| Compound | Space group | System | Method | Result | experiment |
|---|---|---|---|---|---|
| LiCu3S2 | Pn-3m | - | r²SCAN | energy above the lowest-energy combination of other phases 72 meV/atom | - |
| Ga₁₃Cs₆Ge₁₃As₈ | F4̄3m, no. 216 | - | r²SCAN | ΔEf -0.29 eV per atom | - |
| AlCuSi₂P₄ | I4̄, no. 82 | - | HSE06 | hole Fermi surface complexity factor (HSE06) 2.4; HSE06 hole effective mass along the lightest direction 0.50 m0; largest eigenvalue of the HSE06 hole effective mass tensor 0.56 m0; smallest HSE06 direct gap between the top two valence bands near the band edge 0.02 eV; assured valence-band Fermi surface complexity factor Nv*K* from HSE06 2.4; assured m*_DOS,h (HSE06) 0.96 m0 | - |
| Rh₂Pd₆ZnIn₇ intermetallic | Fd3̄m, no. 227 | - | r2SCAN+rVV10 | shear modulus of elasticity 52 GPa; tensile modulus 140 GPa | - |
| Al₇LiO₂N₆ | P2/m, no. 10 | - | r²SCAN | cell volume per atom 10.5 Å³ per atom | - |
| Ca₁₅MgSe₁₆O₄₈ | P1, no. 1 | - | r2SCANh | cell volume per atom 14.0 Å³ per atom | - |
| Zr₄BC | Imma, no. 74 | (011) slab | r²SCAN | E_surf 2.05 J m⁻² | - |
| niobium platinum carbide Nb₃PtC₂ | P6₃/mmc, no. 194 | - | PBEsol | density ρ 10.50 g/cm^3; energy above the lowest-energy combination of other phases 110 meV/atom; electronic DOS g(EF) 0.53 per eV per atom | - |
| calcium hafnium oxide CaHfO₃ | R3c, no. 161 | - | HSE06 | calculated minimum direct band gap 6.41 eV; calculated electronic band gap Eg with SOC included 6.34 eV | - |
| thallium tungsten oxide Tl₂WO₄ | I4/mmm, no. 139 | - | r²SCAN | ΔEf -1.68 eV per atom | Tl2WO4 (phase not stated): formation enthalpy = -1159 kJ/mol (298 K) |
| Mn5O6(TeO3)2 | P-1 | - | r2SCAN+U+rVV10 | largest atomic magnetic moment 3.32 μ_B; Js 0.00 T; magnetic energy difference ΔE = E_other − EFM (lowest-energy other order) -22 meV per magnetic atom | - |
| hafnium tantalum tin carbide Hf₆Ta₃Sn₄C₆ | P6₃/mmc, no. 194 | - | r²SCAN | density ρ 12.05 g/cm^3; energy above the lowest-energy combination of other phases 42 meV/atom; atomisation energy per atom 7.10 eV per atom; electronic DOS g(EF) 0.29 per eV per atom | - |
| ThAg2In | Fm-3m | - | r²SCAN | calculated Eg 0.00 eV | - |
| calcium magnesium molybdenum oxide CaMg₂MoO₆ | R3, no. 146 | - | r²SCAN | net spin moment 0.00 Bohr magnetons per atom | - |
| tungsten molybdenum selenide W₇MoSe₁₆ | P6̄m2, no. 187 | (0001) slab | HSE06, as a correction to r2SCAN+rVV10 | ionisation energy (IE) of the most stable crystal face calculated with HSE06 5.21 eV; HSE06 electron affinity 3.73 eV | - |
| CuMoO4-III | P-1 | - | r²SCAN | shear modulus of elasticity 53 GPa; tensile modulus 137 GPa | - |
| strontium indium niobium oxide SrInNb₂O₆ | Fm3̄m, no. 225 | - | r²SCAN | cell volume per atom 13.2 Å³ per atom | - |
| Ca3Ni3Bi4 | I-43d | - | HSE06 | calculated Eg 0.00 eV | - |
| Cr₂GeO₆ | P4₂/mnm, no. 136 | (210) slab | r²SCAN | E_surf 1.23 J m⁻² | - |
| LiZr₂Pd₂ intermetallic | I4/mmm, no. 139 | - | r²SCAN | cell volume per atom 17.5 Å³ per atom | - |
| gallium iridium oxide Ga₃IrO₆ | P2₁/m, no. 11 | - | r²SCAN | net spin moment 0.00 Bohr magnetons per atom | - |
| PdAu₇ intermetallic | I4/mmm, no. 139 | (116) slab | r²SCAN | E_surf 1.03 J m⁻² | - |
| rubidium tantalum tungsten sulfide Rb₃Ta₃W₁₃S₃₂ | P6̄m2, no. 187 | - | r2SCAN+rVV10 | calculated Eg 1.81 eV | - |
| hexagonal LaBr₃ | - | - | r2SCAN+rVV10 | cell volume per atom 30.9 Å³ per atom | volume = 30.98 Å³/atom (diffraction) |